When rhombohedral GaAl3O6 (R32) (R32 ordering, 50% unlike pairs) is calculated with GGA-PBE, the ΔE_f is -2.67 eV per atom.
We ran rVV10 on SnGe7S8 (Cm) and found that its average S-site bond length (3 nearest neighbors) is 2.516 angstrom.
When monoclinic NbO2 (niobium(IV) oxide) (C2/m) (at the lattice parameters of VO2) is calculated with DFT-LDA, the electronic density of states near the Fermi level (within about 0.4 eV) is 0.130 states/eV per atom.
When InP (indium monophosphide) (uniaxial strain ∥ [110]: -2.25%) is calculated with PET-OMat-S (machine-learned potential) (remark: without LO-TO splitting), the highest Γ-point phonon frequency is 290 cm-1. Experiment gives unstrained InP (zinc blende (B3), F-43m) a highest zone-centre phonon of 306.9 cm⁻¹ (confocal micro-Raman).
When Cu3Au-type ZnPt3 (at the lattice parameters of NiPt3) is calculated with r²SCAN, the electronic density of states near the Fermi level (within about 0.4 eV) is 0.728 states/eV per atom.
When orthorhombic Ni4As3Bi (Pmm2) (uniaxial strain ∥ [100]: -1%) is calculated with MACE-MPA-0 (machine-learned potential), the strain-induced change in total energy is 0.603 meV/atom and the σ (uniaxial, tension positive) is -1.212 GPa.
When TiPt7Si5Ge3 (Pm) (+2.25% uniaxial strain along [100], other dimensions held) is calculated with GGA-PBEsol, the electronic density of states near the Fermi level (within about 0.4 eV) is 0.421 states/eV per atom, the strain-induced change in total energy is 5.184 meV/atom and the σ (uniaxial, tension positive) is 4.740 GPa.
We ran CHGNet 0.3.0 (machine-learned potential) on rhombohedral Co4GaGe3 (R3) (-2% equibiaxial strain in (11-20)) and found that its cell volume per atom is 12.3 Å^3/atom.